Computed values

Co (space group No. 225) / PBEsol / density of states within about 0.2 eV of the Fermi level: 1.116 states/eV per atom / mean Fermi velocity: 3.886 10⁵ m/s / spin polarisation near the Fermi level: -73.31 % / shear modulus (Hill average): 121.3 GPa / Young's modulus (Hill average): 312.0 GPa / elastic constant C11: 341.8 GPa [experiment: Young's modulus 199.7 GPa (β (fcc), 298 K), C11 225 GPa (298 K); Co (ε, hcp, P63/mmc): shear modulus 77.3 GPa]
MoCrS₆ (space group No. 225) / PBE / density of states within about 0.2 eV of the Fermi level: 0.880 states/eV per atom / spin polarisation near the Fermi level: 21.53 % / largest spin moment on one atom: 1.379 μB